First-principles data

Within DFT-HSE06, Cu7InAl6O14 [P63/m, no. 176] is found to have a calculated energy band gap of 3.17 eV.
Within DFT-r2SCAN, SrN2 [I4/mmm, no. 139] is found to have a largest local moment of 0.27 Bohr magnetons, a magnetization of 0.00 T, a magnitude of the spin polarisation of the Fermi-level density of states of 0.00 % and an E(lowest non-FM order) − E(FM) of -65 meV per magnetic atom.
Be2Si5O12 [C2, no. 5] was studied in DFT-r2SCAN, where its crystal density equals 2.68 g/cm^3, its signed distance to the hull of all other phases (positive above) equals 27 meV/atom and its cohesive energy (E_coh) equals 6.41 eV/atom.
Within DFT-r2SCAN, InAsO4 [Cmcm, no. 63] is found to have a modulus of elasticity in shear of 45 GPa and a Young's modulus (Y) of 115 GPa.
Within DFT-r2SCAN, RhIrGe2 [Pmn21, no. 31] is found to have a cell volume per atom of 15.4 A^3/atom.
Within DFT-r2SCAN, the (013) facet of Ge3TeSe2 [Pnma, no. 62] is found to have a specific surface energy of 0.20 J/m^2.
Within DFT-r2SCAN, the (010) facet of LiCo2Ni6Ga9As2 [P2/m, no. 10] is found to have a H2O adsorption energy ΔE_ads in the molecular state from r2SCAN of -0.69 eV.
Within DFT-r2SCAN, Li3Pd2H3 [Pmmm, no. 47] is found to have a cell volume per atom of 10.4 A^3/atom.
Ag12PbHg6Ge5S24 [P1, no. 1] was studied in r2SCANh, where its bandgap calculated with spin–orbit coupling (SOC) equals 1.22 eV, its crystal density equals 5.65 g/cm^3 and its signed distance to the hull of all other phases (positive above) equals 17 meV/atom.
The (103) facet of Be4As2O [I-42d, no. 122] was studied in r2SCAN+rVV10, where its specific surface energy equals 0.72 J/m^2.
VSbS3 [R-3] was studied in r2SCAN+rVV10 (remark: the magnetic order is undecided), where its total magnetic moment per atom equals 0.40 Bohr magnetons per atom.
Within DFT-r2SCAN, W4BeB4 [Cmcm, no. 63] is found to have a calculated energy band gap of 0.00 eV.
Within r2SCAN+D4, Ta2Sb3S4 [P21/m] is found to have a total magnetic moment per atom of 0.00 Bohr magnetons per atom.
Within DFT-r2SCAN, Cu3PSe2S2 [Pc, no. 7] is found to have a crystal density of 4.92 g/cm^3, a signed distance to the hull of all other phases (positive above) of 8 meV/atom and a cohesive energy (E_coh) of 3.54 eV/atom.
Within r2SCAN+rVV10, Ag3InSb2S6 [R3, no. 146] is found to have a modulus of elasticity in shear of 9 GPa and a Young's modulus (Y) of 26 GPa.
Within DFT-HSE06, ordered W0.5Mo0.5Te2 [P-6m2, no. 187] is found to have a calculated minimum direct band gap of 1.28 eV and a bandgap calculated with spin–orbit coupling (SOC) of 0.85 eV.
NbMoFeCoSi2 [Pmn21, no. 31] was studied in DFT-r2SCAN, where its average energy of a set of vacancies equals 1.88 eV.
Within DFT-r2SCAN, AlW2O6 [P42/mnm, no. 136] is found to have a largest local moment of 0.16 Bohr magnetons, a magnetization of 0.00 T and an E(lowest non-FM order) − E(FM) of -17 meV per magnetic atom.
Within DFT-r2SCAN, Pt2CuIn [P4/mmm, no. 123] is found to have a modulus of elasticity in shear of 68 GPa and a Young's modulus (Y) of 182 GPa.
Measurements on GeS (Pnma) find a formation enthalpy of -69 kJ/mol, or -0.358 eV/atom (298 K). alpha-GeS was studied in r2SCAN+D4, where its formation energy per atom equals -0.28 eV/atom.
In the lab, V2O5 (Pmmn) shows a volume of 12.91 Å³/atom (diffraction). γ′-V2O5 was studied in r2SCAN+rVV10, where its cell volume per atom equals 13.1 A^3/atom.
CsInB2N2 [P-6m2, no. 187] was studied in r2SCAN+rVV10 (remark: the magnetic order is undecided), where its total magnetic moment per atom equals 0.00 Bohr magnetons per atom.
Within RPBE, K5Tl3O [Immm, no. 71] (remark: +1.76 eV on another face) is found to have a RPBE-calculated nitrogen adsorption energy ΔE_N* of 2.26 eV.
RhPtSb2 [Pmma, no. 51] was studied in OFR2, where its formation energy per atom equals -0.44 eV/atom.